- Pt2GeSi in Pmn2_1, biaxially strained by +1% in the (010) plane: revPBE D(E) averaged from about 0.2 eV below to about 0.2 eV above E_F 0.254 states/eV per atom
- TaWSSe3 in P3m1: PBE+D3(BJ) bulk modulus K 57 GPa
- BiP6 in C2/m: WC ΔE_f 0.14 eV atom⁻¹
- CoF3 in R-3c: DFT (PBEsol) (remark: doubtful) average volume per atom 11.1 Å³/atom; vs measured: volume = 12.09 Å³/atom (diffraction)
- MoPb2 in P6222: PET-OMat-S (machine-learned potential) stiffness matrix element C44 39.44 GPa, Poisson's ratio from the Hill-averaged bulk and shear moduli 0.337, longitudinal sound speed in the polycrystalline material 3.311 km s⁻¹, polycrystalline transverse sound velocity 1.643 km s⁻¹, elastic Debye temperature θ_D 194.3 K
- VW2NbC4 in Pmm2, external pressure of 5 GPa: revPBE D(E) averaged from about 0.2 eV below to about 0.2 eV above E_F 0.663 states/eV per atom
- ZrNbGe2Si2 in C2: DFT (PBE) D(E) averaged from about 0.2 eV below to about 0.2 eV above E_F 0.273 states/eV per atom
- YZn2 in P6_3/mmc: DFT (PBEsol) ΔE_f -0.35 eV atom⁻¹; vs measured: YZn2 (Imma): formation enthalpy = -143.8 kJ/mol (powder, 298 K, zinc vapour pressure by dew point)
- Tl3CoF6 in I4/mmm: PBE+U largest single-site spin moment (m_max) 3.240 Bohr magnetons
- GeSSe, sheet, +1.5% biaxial strain in its plane: DFT-LDA (remark: doubtful: the gap is so narrow that the bands may be crossed or inverted) theoretical VBM–CBM gap 0.13 eV
- TeF4 in P212121: PBE+D3(BJ) a-axis lattice constant 5.486 angstrom, b 5.954 angstrom, c 9.827 angstrom, crystallographic density D_x 4.213 g cm⁻³, mean nearest-neighbor separation 1.961 angstrom, minimum first-shell coordination distance d_min of Te 1.883 angstrom; vs measured: a = 5.36, b = 6.22, c = 9.64 Å (diffraction, on the paper's own axes), density = 4.22 g/cm³ (orthorhombic, single crystal, pycnometry)
- GaAlN2 in R-3m, -2% biaxial strain in the (0001) plane: DFT (PBEsol) (remark: without LO-TO splitting) ω_max(Γ) 711 cm-1